Simulation summary

Crystal; Space group; System; Theory; Remark; Result; observed
hexagonal AgYSi; P6_3/mmc, No. 194; -; DFT-LDA; -; enthalpy of formation -0.63 eV/atom; -
RbKS5; Cm; -; r2SCAN meta-GGA; -; enthalpy of formation -0.71 eV/atom; -
L12 In3U; -; -; HSE06 hybrid DFT; -; calculated band gap E_g 0.00 eV; band gap 0 eV (AuCu3 type, a metal, no gap)
tetragonal Sm4SbSe3; I4/mmm, No. 139; biaxial ε_∥ = -3%, (001) plane; GGA-PBEsol; -; cell volume per atom 26.2 Å³ per atom; -
monoclinic TaHfO4; C2/m, No. 12; -; PET-OMat-S (machine-learned potential); without LO-TO splitting; ω_max(Γ) 840 cm-1; -
tetragonal Al2In2PSb3; P-4m2, No. 115; -; r2SCANh; -; calculated band gap E_g 1.27 eV; -
AgSbS; Pnma; -; GGA-PBEsol; -; "Voigt–Reuss–Hill shear modulus 12.38 GPa; modulus of elasticity (Hill average) 34.34 GPa; isotropic Poisson ratio (VRH) 0.387; longitudinal wave velocity of the polycrystalline aggregate 3.474 km/s; polycrystalline transverse sound velocity 1.493 km/s; Debye temperature (elastic) 169.4 K"; -
rhombohedral Cu5AgCo; R3m, No. 160; -; SevenNet-0 (machine-learned potential); without LO-TO splitting; ω_max(Γ) 242 cm-1; -
trigonal Sn2PdAuNi8; P3m1, No. 156; -; GGA-PBEsol; -; "density 10.95 g cm⁻³; average distance from each atom to its closest neighbor 2.511 angstrom; unit cell dimension a 4.161 angstrom; c-axis lattice parameter 10.21 angstrom; average Pd-site bond length (8 nearest neighbors) 2.590 angstrom"; -
rhombohedral Ga3ZnCu4; R-3m, No. 166; constrained to the Co4ZnGa3 lattice; HSE06 hybrid DFT; -; average DOS within approximately ±0.2 eV of the Fermi level 0.147 states/eV per atom; -
tetragonal Al3Ni4W; I4/mmm, No. 139; -; PET-OMat-S (machine-learned potential); -; "Voigt–Reuss–Hill shear modulus 68.77 GPa; modulus of elasticity (Hill average) 182.3 GPa; elastic tensor component C11 307.7 GPa; elastic tensor component C12 62.24 GPa; elastic tensor component C13 149.1 GPa; elastic tensor component C33 233.7 GPa"; -
rhombohedral SbInPAs; R3m, No. 160; -; rev-vdW-DF2; -; calculated band gap E_g 0.00 eV; -
orthorhombic Ga4N2PAs; Pmm2, No. 25; -; r2SCAN+D3(BJ); -; enthalpy of formation 0.08 eV/atom; -
Zr2GeC MAX phase; -; biaxial ε_∥ = +0.75%, (0001) plane; PET-OMAD-S (machine-learned potential); -; "E_strain 1.515 meV/atom; mean in-plane stress σ_∥ (positive = tensile) 1.990 GPa"; -
tetragonal PtTiO4; P-42_1m, No. 113; -; GGA-PBEsol; -; "density 7.990 g cm⁻³; average distance from each atom to its closest neighbor 1.941 angstrom"; -
orthorhombic Pd2As; Cmc2_1, No. 36; biaxial ε_∥ = -1.2%, (001) plane; r2SCAN+rVV10; -; average DOS within approximately ±0.4 eV of the Fermi level 0.358 states/eV per atom; -
α-cristobalite silicon dioxide; P4_12_12, No. 92; +2.25% [001]/[100] shear strain; sX-LDA; -; "calculated smallest direct gap 7.075 eV; hole eff. mass (directional harmonic avg.) 1.865 m₀"; unstrained SiO2 (P42/mnm): optical gap 8.75 eV (single crystal, 290 K, optical absorption threshold)
monoclinic CuAlPt2W2; P2_1/m, No. 11; biaxial ε_∥ = -3%, (001) plane; DFT-LDA; -; calculated band gap E_g 0.00 eV; -
γ-magnesium orthogermanate; -; -; HLE17; -; calculated smallest direct gap 4.133 eV; Mg2GeO4 (spinel, Fd-3m): optical gap 5.1 eV (film, spectroscopic ellipsometry)
rhombohedral Hg2Cd5Se7; R3m, No. 160; -; TM; doubtful: it includes the strain energy of another functional's geometry; enthalpy of formation -0.40 eV/atom; -
tetragonal Ag4Ni2PtCo; I4mm, No. 107; -; HSE06 hybrid DFT; -; calculated band gap E_g 0.00 eV; -
orthorhombic Al2CdZnCu4Te8; Amm2, No. 38; biaxial ε_∥ = -0.5%, (001) plane; r2SCAN meta-GGA; -; "maximum first-shell bond length around cadmium 2.791 angstrom; strain component in the direction normal to (001) 0.677 %"; -
SnH3BrClF; Pnma; -; rVV10; doubtful; CBM effective mass 1.79 m₀; -
hexagonal BiTh; P6_3/mmc, No. 194; -; HSE06 hybrid DFT; -; "Voigt–Reuss–Hill shear modulus 29.63 GPa; modulus of elasticity (Hill average) 78.19 GPa; relative energy E_rel vs. the CsCl-type polymorph -8.21 meV/atom; isotropic Poisson ratio (VRH) 0.320; longitudinal wave velocity of the polycrystalline aggregate 3.252 km/s; polycrystalline transverse sound velocity 1.675 km/s"; -